Computed values

crystal	symmetry	case	measured	theory	remark	result
Fe2CoPd	Pmmm	-	-	PBEsol	-	volume 12 Å^3/atom
TaP (tantalum phosphide)	P6̄m2	-	-	LDA (VWN)	-	DOS near EF (about ±0.2 eV) 0.158 states/eV per atom; average vF 4.122 10⁵ m/s
In₆N₅P	Cm	-	-	PBE	-	average nearest-neighbor distance at the 4-coordinate In site 2.257 Å
ordered AlSe₀.₅S₀.₅	-	two-dimensional (2D) nanosheet	-	PBEsol+SOC	-	calculated electronic band gap 2.0 eV
Cr₂HfCN₂	P3m1	-	-	MACE-MPA-0 (machine-learned potential)	-	lowest optical phonon frequency at Γ (imaginary shown as negative) 54.71 1/cm
ordered Sn₀.₂₅Si₀.₇₅O₂	C2	-	-	mBJ	doubtful	hole conductivity effective mass (directional harmonic mean) 7.090 m0
MnCoPdNi	Pmmm	+0.5% (001) biaxial strain	-	PBEsol	-	largest Co–ligand distance in the first coordination shell 2.578 Å; εzz (z normal to the (001) plane) -0.481 %
Al₆P₂As₃Sb	Cm	-	-	PET-MAD-S 1.6 (machine-learned potential)	-	volume 23 Å^3/atom
AlB₄N₅	R3m	-	-	r2SCAN	-	hole conductivity effective mass (directional harmonic mean) 0.931 m0
Mn₂FeTe₃	R32	-	-	PBE	-	volume 21 Å^3/atom
BaPbTiSnO₆	F4̄3m	+2.4% [001] uniaxial strain, lateral dimensions fixed	-	LDA	-	calculated lowest direct bandgap 2.965 eV
ZrSe₂ (zirconium diselenide)	P3̄m1	-	-	GFN1-xTB (tight binding)	doubtful: it relaxed to a cell whose proportions differ from the given one's by over 8%	lowest optical phonon frequency at Γ (imaginary shown as negative) 132.1 1/cm
MnIr₃O₄F₆	Fm3̄m	-	-	PBE+U	-	formation energy per atom -1.3 eV per atom
ordered Mo₀.₅W₀.₅O₃	P4/mmm	-	-	LDA	-	volume 13 Å^3/atom
ordered Zr₀.₅Ti₀.₅Si	P2₁/m	+2% (100) biaxial strain	-	PBEsol	-	a 5.084 Å; length of lattice vector b 3.768 Å; unit-cell parameter c 6.868 Å; density ρ 4.930 g/cm3; mean distance to the closest neighbouring atom 2.550 Å; smallest first-neighbour distance of zirconium 2.652 Å
MnPtSb	P4₂/mmc	-	MnPtSb (F-43m): volume 19.96 Å³/atom (diffraction)	PBEsol	-	volume 20 Å^3/atom
cubic K2SnCl6	Fm-3m	-	volume 27.45 Å³/atom (diffraction)	r2SCAN	-	volume 28 Å^3/atom
ordered Sc₀.₅In₀.₅N	P4/mmm	-	-	LAK	-	average electron effective mass 0.15 m0
full-Heusler VMn₂Si	-	-	-	r2SCAN	doubtful	DOS near EF (about ±0.2 eV) 0.429 states/eV per atom; average vF 3.064 10⁵ m/s; spin polarization ratio near the Fermi energy -99.24 %; maximum atom-resolved spin moment 0.869 Bohr magnetons
ordered Ge₀.₁Si₀.₉	R3m	(0001) in-plane biaxial strain of +3%, no out-of-plane cell relaxation	-	LDA	doubtful	energy relative to the unstrained structure 24.81 meV atom⁻¹
In2Ga5N7	I-4m2	-0.8% biaxial strain in the (001) plane	-	PBEsol	-	a 3.241 Å; unit-cell parameter c 32.95 Å; density ρ 6.490 g/cm3; mean distance to the closest neighbouring atom 1.979 Å; smallest first-neighbour distance of gallium 1.951 Å; largest Ga–ligand distance in the first coordination shell 1.960 Å
ordered TiSi₀.₇₅Ge₀.₂₅	Cmmm	-	-	LAK	-	DOS near EF (about ±0.2 eV) 0.474 states/eV per atom
Fe₆Co₅Ni	Pmmm	-	-	r2SCAN	-	magnetic moment per atom 2.3 μ_B/atom
15R-silicon carbide	-	-	SiC (P3m1): volume 10.35 Å³/atom (diffraction)	PBEsol	-	volume 10 Å^3/atom
CuZnO₂	P3m1	-	-	r²SCAN+rVV10	doubtful: it includes the strain energy of another functional's geometry	formation energy per atom -1.1 eV per atom
Nb₃CN₂	Immm	-	-	PBE	-	volume 11 Å^3/atom
MgCu₂O₄	Fd3̄m	-	-	LDA	doubtful	volume 10 Å^3/atom
K₂Zn₃P₂Cl₂	Ima2	-	-	PBE	-	volume 28 Å^3/atom
K₂SbNbO₆	Pmm2	-1% (100) biaxial strain	-	PBEsol	-	a 3.995 Å; length of lattice vector b 7.849 Å; unit-cell parameter c 3.965 Å; density ρ 5.194 g/cm3; mean distance to the closest neighbouring atom 2.122 Å; smallest first-neighbour distance of niobium 1.910 Å
O'3-sodium nickel oxide	C2/m	-	volume 9.98 Å³/atom (diffraction)	PBE	-	volume 10 Å^3/atom
CaAg₄PSb	R3m	using the SrAg₄PSb cell parameters	-	r2SCAN	-	DOS near EF (about ±0.2 eV) 0.146 states/eV per atom
zinc-blende InSb	F-43m	+1% uniaxial strain along [111], other dimensions held	-	r2SCAN	-	energy relative to the unstrained structure 0.815 meV atom⁻¹; tension-positive uniaxial stress 0.762 GPa